First-principles data

B1 NZr, +1.6% biaxial strain parallel to (001); PET-OMAD-S (machine-learned potential); cell volume per atom 12.1 A^3/atom [experiment: unstrained NZr (Fm-3m): volume = 11.99 Å³/atom (diffraction)]
hcp Pb; DFT-PBE; cell volume per atom 32.7 A^3/atom [experiment: volume = 29.31 Å³/atom (diffraction)]
CdGaLiPt (F-43m); DFT (LDA); formation energy from the elements -0.53 eV per atom
Hf2O10Zr3 (R-3m), (11-20) biaxial strain, ε_∥ = +3%, ε_⊥ = 0; DFT-PBE; directionally averaged hole effective mass (harmonic mean) 0.726 m0; ⟨σ_∥⟩ (tension positive) 14.29 GPa
GeSi3O8 (P3m1); AM05; formation energy from the elements -2.34 eV per atom
CaHf2O6Sr (P4/mmm), P = 3 GPa; DFT-PBEsol (remark: doubtful); directionally averaged hole effective mass (harmonic mean) 1.206 m0
BCGa (P-6m2), in the AlBC lattice; DFT-PBE; electronic DOS in a window of about ±0.2 eV centered on the Fermi energy 0.188 states/eV per atom; average electron speed at the Fermi level 10.09 10⁵ m/s
AuNaSe (P4/nmm); revPBE; formation energy from the elements -0.49 eV per atom
CCaFKO3 (P-6m2), +1% biaxial strain parallel to (0001); PET-MAD-S 1.6 (machine-learned potential); cell volume per atom 14.4 A^3/atom [experiment: unstrained CCaFKO3 (P-6m2): volume = 14.32 Å³/atom (293 K, diffraction)]
ScBi2AlO6 (R3), +3% biaxial strain in the (0001) plane; GW (G₀W₀@PBE); computed minimum vertical band gap 3.974 eV
double perovskite AgCl6Rb2Sb, in the Cs2AgSbCl6 lattice; DFT-PBEsol; computed minimum vertical band gap 2.265 eV
C4GePb5 (R3m), P = 1.5 GPa; DFT (LDA); relative change in volume ΔV/V_0 -1.763 %
C10Ge7SiSn2 (C2), applied [100]–[001] shear of +0.75%; PBE+D3(BJ); computed minimum vertical band gap 1.456 eV
CrNbS4 (P-6m2), +1% biaxial strain in the (0001) plane; revTPSS (remark: doubtful); electronic DOS in a window of about ±0.2 eV centered on the Fermi energy 0.520 states/eV per atom
Fe3O6Ti (R3), +2% biaxial strain parallel to (0001); SevenNet-0 (machine-learned potential); E_strain 6.851 meV per atom; ⟨σ_∥⟩ (tension positive) 5.209 GPa
CuCo2InO4 (C2/m), +2% biaxial strain in the (001) plane; PET-OMat-S (machine-learned potential); cell volume per atom 11.3 A^3/atom
Lu3NSc (Pm-3m), P = 1.5 GPa; DFT-PBEsol; a-axis lattice constant 4.675 Å; density 9.489 g/cc; average distance from each atom to its closest neighbor 2.531 Å; average distance from the Lu site to its 2 nearest neighbors 2.337 Å
Pb3Se4Zn (R-3m); DFT-PBE; a-axis lattice constant 4.237 Å; cell parameter along the c axis 41.88 Å; density 7.673 g/cc; average distance from each atom to its closest neighbor 2.969 Å
Bi2S3 (R-3m), [11-20] axis strained by +2%, remaining dimensions unchanged; PBE+D3(BJ); average distance from each atom to its closest neighbor 2.777 Å; d_min(S–first shell) 2.729 Å; maximum first-shell bond length around sulfur 2.982 Å
CuGe2N3 (Cmc21), -1.6% biaxial strain parallel to (001); DFT-PBE; cell volume per atom 11.4 A^3/atom
BiRbTl2 (Fm-3m), -0.8% biaxial strain parallel to (001); DFT-PBE; density 8.232 g/cc; average distance from each atom to its closest neighbor 3.585 Å; d_min(Bi–first shell) 3.585 Å; maximum first-shell bond length around bismuth 3.585 Å; out-of-plane strain normal to (001) 1.129 %
CSi3 (P3m1), +0.5% uniaxial strain along [0001]; Tersoff (force field); cell volume per atom 14.5 A^3/atom
MoP (P-6m2); DFT-PBEsol; electronic DOS in a window of about ±0.2 eV centered on the Fermi energy 0.383 states/eV per atom; average electron speed at the Fermi level 6.330 10⁵ m/s
GePt2Si (Pmc21), +2% biaxial strain parallel to (001); DFT-PBEsol; a-axis lattice constant 3.725 Å; b lattice parameter 6.151 Å; cell parameter along the c axis 5.555 Å; density 12.81 g/cc; average distance from each atom to its closest neighbor 2.443 Å; d_min(Si–first shell) 2.395 Å
Ag2Li2NbO12Ta3 (R3), -0.8% biaxial strain parallel to (0001); DFT-PBEsol; a-axis lattice constant 5.297 Å; cell parameter along the c axis 27.91 Å; density 7.768 g/cc; average distance from each atom to its closest neighbor 1.982 Å; d_min(Li–first shell) 2.132 Å; maximum first-shell bond length around lithium 2.260 Å
MoP3TaW (R3); DFT-r2SCAN; computed E_gap 0.00 eV
BaLiP (P-62m), (0001) biaxial strain, ε_∥ = +2.4%, ε_⊥ = 0; MACE-MPA-0 (machine-learned potential); E_strain 6.860 meV per atom; ⟨σ_∥⟩ (tension positive) 1.676 GPa
WMoCo6 (P-6m2), +5.4% shear strain between [1-100] and [0001]; EAM (force field); E_strain -23.24 meV per atom; τ 2.029 GPa
D022 TiAl3 (I4/mmm), at 1.5 GPa; EAM (force field) (remark: doubtful: it relaxed to a cell whose proportions differ from the given one's by over 8%; without LO-TO splitting); maximum zone-center phonon frequency (no LO-TO splitting) 397 cm⁻¹
Ge9Sn (Imm2); MACE-MPA-0 (machine-learned potential); formation energy from the elements 0.02 eV per atom
N4Sn2Zr (R3m); DFT-PBEsol (remark: without LO-TO splitting); maximum zone-center phonon frequency (no LO-TO splitting) 766 cm⁻¹
AuC6 (P6/mmm); r2SCAN+SOC (remark: doubtful: it relaxed to a cell whose proportions differ from the given one's by over 8%); electronic DOS in a window of about ±0.2 eV centered on the Fermi energy 0.179 states/eV per atom